At the MACE-MPA-0 (machine-learned potential) level, Ga substituting for Al in MoAlB MAB phase (Cmcm) (1 in 10) shows a substitution energy of 0.55 eV.

According to HSE06@PBE, the (010) face of beta-Ga2Se3 (Cc, no. 9) (17.5 Å thick layer) has an ionization energy of 5.90 eV.

According to rVV10, Bi substituting for Te in Hf2S2SeTe (P3m1) (1 in 4) has a substitution energy of 1.31 eV.

At the GGA-PBE level, ordered Al1.5In0.5O3 (R3, no. 146) shows a formation energy of -2.60 eV per atom.

According to r²SCAN, V_O^0 in ThOSe (P4/nmm, no. 129) (24-atom supercell) has a theoretical largest gap near E_F of 0.840 eV and a theoretical gap between the highest occupied and lowest unoccupied levels of 0.692 eV. Measurements on undoped ThOSe (P4/nmm) find a band gap of 1.65 eV (single crystal, single-crystal optical absorption).

According to PBE+rVV10L, ordered AgAsS1.5Se1.5 (Cm, no. 8) has a near-Fermi-level density of states (DOS, window half-width ≈ 0.4 eV) of 0.276 states/eV per atom.

According to DFT-LDA, the (11-20) face of molybdenum chromium nitride Mo3CrN4 (P-6m2, no. 187) (4.2 Å thick layer) (remark: doubtful) has a near-Fermi-level density of states (DOS, window half-width ≈ 0.2 eV) of 0.460 states/eV per atom.

According to WC, ordered In0.25Ga0.25Al0.5P (P-4m2, no. 115) has a theoretical largest gap near E_F of 1.501 eV and a theoretical gap between the highest occupied and lowest unoccupied levels of 1.501 eV.

At the r²SCAN level, Vac_Si^0 in A15 V3Si (Pm-3n, no. 223) (32-atom supercell) shows an average outward displacement of the defect's nearest neighbors of 0.040 Å and a largest displacement magnitude among host-lattice atoms of 0.050 Å.

At the GGA-PBEsol level, the vanadium iron bismuth arsenide V4Fe4BiAs3 (P-43m, no. 215) shows a formation energy of -0.31 eV per atom.

According to r²SCAN, a sheet of W3Se4S2 has a formation energy of -0.70 eV per atom.

According to r2SCAN+rVV10, the (11-20) face of ordered Sn0.25Ge0.75 (R3m, no. 160) (H-terminated 6.3 Å slab) has an electron affinity χ of 3.44 eV.

According to GGA-PBEsol, V_Hf^0 (next to 2 C and 4 N) in Hf2Ti4C3N3 (Cm, no. 8) (36-atom supercell) has a near-Fermi-level density of states (DOS, window half-width ≈ 0.4 eV) of 0.240 states/eV per atom.

At the r²SCAN level, the (001) face of NaCl-type ThSb (9.4 Å thick layer) shows a near-Fermi-level density of states (DOS, window half-width ≈ 0.2 eV) of 0.584 states/eV per atom.

According to PET-OMat-S (machine-learned potential), MnFe2 (Fmmm) has a bulk modulus of 168 GPa.

At the r²SCAN level, the (100) surface of PtCu5 (C2/m) (5.2 Å film) shows a vacuum work function of 4.48 eV.